Computed values

We ran MACE-MPA-0 (machine-learned potential) on a sheet of MoVS4 (Cm) (1 layer) (remark: doubtful: it includes the strain energy of another functional's geometry) and found that its E_form is -0.87 eV atom⁻¹. We ran HSE06 hybrid DFT on Ge3Se2Sn2Te3 (#160) and found that its E_form is -0.17 eV atom⁻¹. When AsCa4P7 (#8) is calculated with r²SCAN+rVV10 (remark: doubtful: it includes the strain energy of another functional's geometry), the E_form is -0.85 eV atom⁻¹. We ran MACE-MPA-0 (machine-learned potential) on Fe4Mn2Ni (#166) and found that its E_form is 0.09 eV atom⁻¹. When tetrapalladium sulfide (#114) is calculated with HSE06 hybrid DFT (remark: doubtful: it includes the strain energy of another functional's geometry), the E_form is -0.34 eV atom⁻¹. Experimentally, it has a formation enthalpy of -69.036 kJ/mol (298 K). We ran r²SCAN+D4 on Al4S3Te3 (#8) (remark: doubtful: it includes the strain energy of another functional's geometry) and found that its E_form is -0.91 eV atom⁻¹. When CdRaSb2Sr (#36) is calculated with HSE06 hybrid DFT, the E_form is -0.98 eV atom⁻¹. When S3SnSr2 (#15) is calculated with optB88-vdW (remark: doubtful: it includes the strain energy of another functional's geometry), the E_form is -1.79 eV atom⁻¹. When BaO6Cl2 (Fdd2) is calculated with r²SCAN+rVV10 (remark: doubtful: it includes the strain energy of another functional's geometry), the E_form is -0.93 eV atom⁻¹. In the lab, BaO6Cl2 (phase not stated) shows a formation enthalpy of -176.6 kcal/mol (291 K). We ran HSE06 hybrid DFT on Lu4S3Se (#221) and found that its E_form is -1.91 eV atom⁻¹. When Sc2Ta5VRu8 (I4/mmm) is calculated with r2SCAN meta-GGA, the E_form is -0.52 eV atom⁻¹. When cubic perovskite potassium tantalate is calculated with DFT-LDA, the E_form is -3.18 eV atom⁻¹. In the lab, it shows a formation enthalpy of -1408 kJ/mol (perovskite, powder, calorimetry). When MnRh3Ti4 (#123) is calculated with r²SCAN+rVV10, the E_form is -0.69 eV atom⁻¹. When Cd2MgSe4Zn (#156) is calculated with r2SCAN meta-GGA, the E_form is -0.94 eV atom⁻¹. We ran r²SCAN+SOC on Mg4Sn3 (#71) (remark: doubtful: it includes the strain energy of another functional's geometry) and found that its E_form is -0.08 eV atom⁻¹. When scandium(III) telluride (#148) is calculated with optB86b-vdW (remark: doubtful: it includes the strain energy of another functional's geometry), the E_form is -1.25 eV atom⁻¹.